Simulation summary

Calculations on MnCoNi$_{4}$Al$_{4}$ (P4mm) with SevenNet-0 (machine-learned potential) (remark: without LO-TO splitting) yield an ω$_{max}$(Γ) of 326 cm^-1.
Calculations on rock salt HfN (Fm-3m) with PBEsol (remark: without LO-TO splitting) yield an ω$_{max}$(Γ) of 513 cm^-1.
With PBEsol, we obtain for Ga$_{2}$AlAs$_{3}$ (Imm2) (remark: without LO-TO splitting) an ω$_{max}$(Γ) of 356 cm^-1.
With r2SCAN, we obtain for Ag$_{3}$NbS$_{4}$ (P-43m) (remark: without LO-TO splitting) an ω$_{max}$(Γ) of 389 cm^-1.
In the lab, unstrained Ge (Fd-3m) shows a highest zone-centre phonon of 301 cm⁻¹ (Raman spectroscopy). Calculations on Ge (P43212) (+2.4% uniaxial strain along [110], other dimensions held) with PBE (remark: without LO-TO splitting) yield an ω$_{max}$(Γ) of 262 cm^-1.
Calculations on ZrTa$_{3}$Si$_{2}$ (Pmc2$_{1}$) with PET-MAD-S 1.6 (machine-learned potential) (remark: without LO-TO splitting) yield an ω$_{max}$(Γ) of 382 cm^-1.
Calculations on NiIn4AuSn4 (C2) with PET-OMat-S (machine-learned potential) (remark: without LO-TO splitting) yield an ω$_{max}$(Γ) of 174 cm^-1.
With MACE-MPA-0 (machine-learned potential), we obtain for KScNb2O6 (P4/mmm) (remark: without LO-TO splitting) an ω$_{max}$(Γ) of 707 cm^-1.